Computed values

crystal & symmetry & system & functional & remark & result & lab value \\
\hline
SrPbNb2O6 & P4/mmm & - & SCAN & - & volume 13 A^3/atom & - \\
AuPb2Ga2 & Aea2 & - & RPBE & doubtful: it includes the strain energy of another functional's geometry & E_form 0.0 eV/atom & - \\
CrB-type ZrAl & Cmcm & - & DFT (r2SCAN) & - & density 5.007 g/cm3; mean NN distance 2.764 Å; a-axis length 3.358 Å; b lattice parameter 10.90 Å; length of lattice vector c 4.282 Å; mean distance d_avg of the 13 nearest atoms from the Zr site 3.131 Å & density = 5.02 g/cm³ (X-ray density, Guinier X-ray diffraction), a = 3.353, b = 10.866, c = 4.266 Å (on the paper's own axes) \\
SnPb3 & P3m1 & - & DFT (LDA) & doubtful & electronic density of states at the Fermi level N(E_F) 0.229 states/eV per atom & - \\
ordered Hf0.5Zr0.5NiSn & R3m & - & mBJ & - & calculated min. direct gap 0.941 eV & - \\
Ba2RuTiO6 & P4/mmm & - & hybrid DFT (HSE06) & doubtful & maximum local spin moment 1.109 μB & - \\
IrSn2 & Fm-3m & - & DFT (r2SCAN) & - & density of states within about 0.2 eV of the Fermi energy 0.401 states/eV per atom; mean Fermi velocity ⟨v_F⟩ 8.103 10⁵ m/s & - \\
Ti4CrAlN2 & P-6m2 & -0.5% uniaxial strain parallel to [0001] & DFT-PBEsol & - & magnetic moment per atom 0.3 μ_B/atom & - \\
WC-type hafnium nitride & - & - & DFT (LDA) & doubtful: it includes the strain energy of another functional's geometry & ΔE (vs. P63/mmc phase) 378.3 meV per atom & - \\
L12 PtCu3 & - & - & SevenNet-0 (machine-learned potential) & without LO-TO splitting & highest phonon wavenumber at q = 0 (without LO–TO splitting) 215 cm^-1 & - \\
Ta3W2C5 & R-3m & ε_biax = +3% in the (0001) plane & DFT (r2SCAN) & - & a-axis length 3.224 Å; length of lattice vector c 37.52 Å; density 14.31 g/cm3; mean NN distance 2.231 Å; shortest Ta–neighbor distance in the first coordination shell 2.252 Å; maximum first-shell bond length around tantalum 2.259 Å & - \\
Sc2TiBiO6 & R3 & +2.4% biaxial strain in the (11-20) plane & DFT-PBEsol & doubtful: the gap is so narrow that the bands may be crossed or inverted & calculated band gap 0.1 eV & - \\
PdNi3Ge2Si2 & Pm & -0.75% biaxial strain in the (010) plane & DFT-PBE & - & maximum first-shell bond length around palladium 2.890 Å; ε_zz (z normal to the (010) plane) 0.911 % & - \\
ZrSi3O8 & Fmm2 & -3% uniaxial strain parallel to [001] & DFT-PBE & - & volume 21 A^3/atom & - \\
ordered In0.5Ga0.5As0.5Sb0.5 & R3m & - & DFT-PBE & - & E_form -0.2 eV/atom & - \\
ordered In0.5Al0.5N & P3m1 & - & GW (G0W0@PBE) & - & calculated min. direct gap 2.023 eV & In0.5Al0.5N (alloy, wurtzite, P63mc): optical gap = 2.56 eV (film, sputtered on sapphire, degenerate n-type 10^20-10^21 cm-3, Burstein-Moss shifted) \\